Simulation summary

We ran GGA-PBEsol on In1 N2 Sc1 (space group R-3m) and found that its conduction-band effective mass is 0.71 m₀.
When Al1 Ga1 N1 P1 (space group Pmm2) (+1% (001) biaxial strain, out-of-plane dimension fixed) is calculated with GGA-PBEsol (remark: doubtful), the average DOS within approximately ±0.2 eV of the Fermi level is 0.034 states/eV per atom.
When chromium diantimonide (space group Fdd2) (+3% biaxial strain parallel to (010)) is calculated with r²SCAN, the average DOS within approximately ±0.4 eV of the Fermi level is 0.289 states/eV per atom and the maximum spin magnetic moment on a single atom is 3.221 μ_B. Measurements on unstrained CrSb2 (marcasite/loellingite type, Pnnm) find an ordered moment of 1.94 μB (for Cr, 4 K, neutron diffraction).
When Ba2FeMoSe6 (space group I4/m) is calculated with HSE (remark: doubtful), the maximum spin magnetic moment on a single atom is 3.405 μ_B.
When Hf1 N6 Ti5 (space group C2/m) is calculated with PET-MAD-S 1.6 (machine-learned potential), the volume is 9.9 Å^3/atom.
We ran PET-OMat-S (machine-learned potential) on BaAl2TiO6 (space group P4/mmm) (at 1.5 GPa) and found that its volume is 10.5 Å^3/atom.
We ran MACE-MPA-0 (machine-learned potential) on Ge1 Si3 (space group C2) (-1.5% biaxial strain parallel to (001)) (remark: without LO-TO splitting) and found that its top zone-centre optical mode is 424 1/cm. Experiment gives Si0.75Ge0.25 (diamond-type random alloy, Fd-3m) a highest zone-centre phonon of 502 cm⁻¹ (film, 300 K, Raman scattering).
We ran GGA-PBEsol on O6 Sn1 Sr2 Ti1 (space group Fm-3m) (under uniaxial strain of +3% in the [110] direction, other dimensions fixed) and found that its computed direct gap E_g,dir is 3.007 eV.
When Al3NPSb (space group Cm) (+1.5% uniaxial strain along [100]) is calculated with GGA-PBEsol, the average DOS within approximately ±0.2 eV of the Fermi level is 0.182 states/eV per atom, the total energy per atom referenced to zero strain is 1.745 meV atom⁻¹ and the uniaxial stress (+ tensile, − compressive) is 2.024 GPa.
We ran revPBE on BaPbRu2O6 (space group Imm2) and found that its magnetic moment is 0.38 Bohr magnetons per atom.
We ran SevenNet-0 (machine-learned potential) on Hf1 Nb1 O8 Si2 (space group I-4) and found that its incompressibility is 224 GPa.
When NbMoO4 (space group C2/m) (+2.4% biaxial strain in the (010) plane) is calculated with DFT-LDA, the computed E_g is 0.00 eV.